{"compound": "Y2LuAlO", "space_group": "P4/mmm, No. 123", "system": "P = 10 GPa", "method": "MACE-MPA-0 (machine-learned potential)", "mean atomic volume [A^3/atom]": 19.0}
{"compound": "ordered CdSe0.25Te0.75", "space_group": "Cmmm, No. 65", "method": "PET-MAD-S 1.6 (machine-learned potential)", "mean atomic volume [A^3/atom]": 26.9}
{"compound": "orthorhombic CsPbBr3", "space_group": "Pnma, No. 62", "system": "+1.6% [010] uniaxial strain", "method": "PET-MAD-S 1.6 (machine-learned potential)", "mean atomic volume [A^3/atom]": 38.6, "measured": "unstrained CsPbBr3 (Pnma): volume = 39.83 Å³/atom (diffraction)"}
{"compound": "ZrAl2Ga", "space_group": "P4/mmm, No. 123", "method": "r2SCAN", "mean atomic volume [A^3/atom]": 16.9}